{"formula": "delta′-NbN", "xc": "r²SCAN", "bulk modulus [GPa]": 334, "experimental value": "NbN (hexagonal epsilon, P63/mmc): bulk modulus 373 GPa (ceramic, 300 K, ultrasonic measurements)"}
{"formula": "Zn₆GeO₈", "sg": "P-42m, no. 111", "case": "temperature: 300", "xc": "r²SCAN", "lattice thermal conductivity in its best direction at 300 K by the Boltzmann equation in r2SCAN [W/(m K)]": 17.97, "mean lattice thermal conductivity with one isotope of each element at 300 K by the Boltzmann equation in r2SCAN [W/(m K)]": 18.22, "share of the heat-carrying phonons' scattering that is by four-phonon collisions at 300 K by the Boltzmann equation in r2SCAN [%]": 8.9, "free path beyond which half of the heat is carried at 300 K by the Boltzmann equation in r2SCAN [nm]": 133.0, "lattice thermal conductivity along a at 300 K by the Boltzmann equation in r2SCAN [W/(m K)]": 17.97, "lattice thermal conductivity along b at 300 K by the Boltzmann equation in r2SCAN [W/(m K)]": 17.97}
{"formula": "Pb₃Bi₂Te₆", "sg": "Cmcm, no. 63", "xc": "derived from perturbation theory for the dielectric response (r²SCAN)", "largest principal refractive index": 5.15, "mean Born charge of Bi [e]": 7.32}
{"formula": "zircon-type LuVO4", "sg": "I41/amd", "xc": "HSE", "formation energy [eV/atom]": -3.10}